Simulation summary

1. Ca3Zr2O7 (Cmc21), (100) surface: r2SCAN E_vac − E_VBM 4.92 eV
2. (110)-oriented Ti4NiC2 surface (I4/mmm, tetragonal): r2SCAN electron work function 3.98 eV
3. (101)-oriented Cu4TiTe4 surface (I-42m, tetragonal): r2SCAN γ_surf 0.45 J/m^2
4. C40 WAl2: r2SCAN theoretical bandgap energy 0.00 eV
5. (111)-oriented SrWN3 surface (C2/m, monoclinic): r2SCAN E_vac − E_VBM 4.22 eV
6. ordered Zr0.5Ti1.5As (I4mm, tetragonal): r2SCAN G 71 GPa, modulus of elasticity in tension 184 GPa
7. BiGeTe3 (P-31m, trigonal): r²SCAN+rVV10 surface V_Te formation energy 1.21 eV
8. wurtzite GaP (P63mc): PBEsol G 52 GPa, modulus of elasticity in tension 130 GPa [observed: GaP (F-43m): shear modulus 55.3 GPa (isotropic average of measured elastic constants), Young's modulus 140 GPa]
9. (110)-oriented Ta8Zn surface (I4/mmm, tetragonal): r2SCAN Ead of O using r²SCAN -3.195 eV
10. Cs2CdTe2 (Ibam, orthorhombic): r²SCAN+rVV10 mean atomic volume 44.9 Å^3/atom
11. (112)-oriented Ta2Ni3Ru3 surface (Pmmm, orthorhombic): learned potential, on a structure that it relaxed and DFT didn't E_ads of CO (MLIP energy and geometry, no DFT relaxation) -1.98 eV
12. MnPt5As (P4/mmm, tetragonal): r2SCAN net magnetization 0.68 μB per atom [observed: saturation moment per atom 0.5059 μB (tetragonal MgPt5As-type, powder, 1.8 K, field-dependent magnetisation)]
13. ErCoSn (Pnma, orthorhombic): r2SCAN average energy of a set of vacancies 1.54 eV
14. CaAg2O4 (I4_1/a, tetragonal): r2SCAN theoretical bandgap energy 1.32 eV
15. orthorhombic SiSe2 (Ibam): r²SCAN+D4 theoretical Eg (direct) 2.32 eV
16. Ho2CF2 (P-3m1): r²SCAN+rVV10 K0 139 GPa
17. cubic CdSe (F-43m, cubic), Cu_i defect: the study of a defect (r²SCAN, against HSE06's band edges) ΔHf of the defect at EF = E_VBM + Eg/2 in its most favorable growth limit 0.57 eV, ΔEf of the interstitial (EF at mid-gap, μ of the pure element) 0.57 eV
18. α-BaCaAlF7: r²SCAN+rVV10 K0 74 GPa
19. Li2MoBr6 (R-3, rhombohedral): r²SCAN+rVV10 mean atomic volume 25.1 Å^3/atom
20. (013)-oriented MnPd2 surface (Pnma, orthorhombic): r2SCAN γ_surf 1.57 J/m^2
21. InGeO2 (R-3m, rhombohedral): r2SCAN G 52 GPa, modulus of elasticity in tension 137 GPa
22. KVMoO6 (Pnma): r2SCAN ρ_calc 3.65 g/cm^3, E_compound − E_competing phases 19 meV per atom, energy of cohesion 5.47 eV per atom
23. (10-13)-oriented TaPt3 surface (P6_3/mmc, hexagonal): r2SCAN γ_surf 2.13 J/m^2
24. MnTe7Se8O32 (P1, triclinic): r2SCAN K0 35 GPa